Computed values

Q: What does GW (G0W0@PBEsol) give for hexagonal Li3N (lithium nitride) (P6/mmm) (+0.5% equibiaxial strain in (0001))?
A: The calculated band gap is 1.84 eV.
In experiments on unstrained Li3N (P6/mmm), the band gap is 2.2 eV (300 K).

Q: What does DFT-HSE06 give for monoclinic Li5TaO5 (C2/m)?
A: The calculated Eg^dir is 5.420 eV.

Q: What does PET-OMat-S (machine-learned potential) give for trigonal ZrTaAlC (P-3m1)?
A: The ΔEf is -0.61 eV atom⁻¹.

Q: What does PW91 give for monoclinic InScAl2O6 (P21/c)?
A: The calculated Eg^dir is 2.671 eV.

Task: estimate the DFT-PBE result for CrTiN2 (P63/mmc) (on the lattice of CrMoN2).
Answer: calculated band gap 0.00 eV

Q: What does DFT-PBEsol give for B1 silicon carbide?
A: The lattice constant a is 4.034 Å, the volumetric mass density is 4.058 g cm⁻³ and the mean NN distance is 2.017 Å.
In the lab, SiC (trigonal) shows a density of 3217 kg/m³, or 3.217 g/cm³ (293 K).

Task: estimate the MACE-MPA-0 (machine-learned potential) result for tetragonal TiV4Si3 (I4/mcm) (+1.2% equibiaxial strain in (001)).
Answer: strain energy 4.624 meV atom⁻¹ and mean in-plane stress (negative in compression) 4.521 GPa

Task: estimate the PET-OMAD-S (machine-learned potential) result for wurtzite magnesium oxide.
Answer: Voigt–Reuss–Hill shear modulus 41.46 GPa, VRH-averaged elastic modulus E 111.0 GPa, C11 192.1 GPa, C12 106.2 GPa, C13 96.96 GPa and C33 111.0 GPa
In the lab, MgO (Fm-3m) shows a Young's modulus of 310 GPa (ceramic, 298 K). In the lab, MgO (periclase, Fm-3m) shows a shear modulus of 130.3 GPa (298 K, isotropic average).

Q: What does HSE06@PBE give for monoclinic RbTlBr4 (P21/c)?
A: The calculated Eg^dir is 2.012 eV.

Task: estimate the DFT (LDA) result for monoclinic Hf3CN2 (C2/m) (ordered C2/m structure with 44% unlike-atom pairs).
Answer: V/N 11.5 Å3/atom

Task: estimate the SevenNet-0 (machine-learned potential) result for beta-magnesium silicide.
Answer: polycrystalline longitudinal sound velocity 6.477 km/s, transverse wave speed cT in a polycrystalline solid 3.316 km/s and ΘD (elastic) 397.9 K
In experiments on Mg2Si (Fm-3m), the Debye temperature is 398 K.

Task: estimate the PET-OMAD-S (machine-learned potential) result for orthorhombic Hf2NbN3 (Cmcm).
Answer: energy relative to the ordered I4/mmm structure 7.634 meV atom⁻¹

Task: estimate the GW (G0W0@PBEsol) result for Ca2Si (Fm-3m).
Answer: calculated band gap 1.06 eV
In experiments on Ca2Si (Pnma), the band gap is 0.9 eV (298 K, from conductivity slope or optical absorption edge, not stated which).

Q: What does MACE-MPA-0 (machine-learned potential) give for orthorhombic GeHf3O8 (Cmcm)?
A: The energy relative to the ordered Pmmm structure is -13.81 meV atom⁻¹.

Q: What does PBE+D3(BJ) give for K3NaTe2O6 (P-3) (-1.2% biaxial strain in the (0001) plane)?
A: The electron effective mass m* is 1.18 m_e.

Q: What does DFT-PBEsol give for rock-salt CaTe (Fm-3m) (-1% uniaxial strain along [001])?
A: The V/N is 31.0 Å3/atom.
When unstrained CaTe (Fm-3m) is measured, the volume is 31.93 Å³/atom (diffraction).

Task: estimate the DFT-PBE result for tetragonal Bi (bismuth) (P4/nmm) (at a pressure of 1.5 GPa) (remark: without LO-TO splitting).
Answer: highest-frequency Γ mode without LO–TO splitting 62 1/cm
When Bi (phase not stated) at ambient pressure is measured, the highest zone-centre phonon is 97 cm⁻¹ (single crystal, A1g mode, Raman spectroscopy).

Q: What does DFT-PBE give for WMoB4 (P-3m1)?
A: The DOS within ~0.4 eV of EF is 0.286 states/eV per atom.

Task: estimate the rev-vdW-DF2 result for trigonal Ca3SnI8 (P3m1) (-1% equibiaxial strain in (0001)).
Answer: lattice constant a 4.424 Å, c-axis lattice parameter 28.17 Å, volumetric mass density 4.362 g cm⁻³, mean NN distance 3.140 Å, minimum first-shell distance around I 3.123 Å and maximum first-shell I–neighbour separation r_max 3.192 Å

Q: What does DFT-PBEsol give for cubic perovskite barium zirconate (using the PbZrO3 cell parameters) (remark: without LO-TO splitting)?
A: The highest-frequency Γ mode without LO–TO splitting is 546 1/cm.
Measurements on unstrained BaZrO3 (cubic perovskite, Pm-3m) find a highest zone-centre phonon of 516 cm⁻¹ (single crystal, infrared reflectivity with Kramers-Kronig analysis).

Task: estimate the DFT-r2SCAN result for monoclinic Mg2Cr3FeO8 (C2/m).
Answer: magnetic moment 0.14 μ_B/atom

Q: What does MACE-MPA-0 (machine-learned potential) give for Ga3P2Sb (P3m1) (on the lattice of In3P2Sb)?
A: The compression modulus is 14 GPa.

Task: estimate the DFT-PBE result for tetragonal CaCu2O2 (I41/amd) (-1% equibiaxial strain in (001)) (remark: doubtful).
Answer: mean in-plane stress (negative in compression) -0.865 GPa

Q: What does DFT-PBEsol give for ilmenite-type zinc metasilicate (remark: doubtful)?
A: The orientationally averaged effective hole mass (harmonic average) is 2.467 m_e.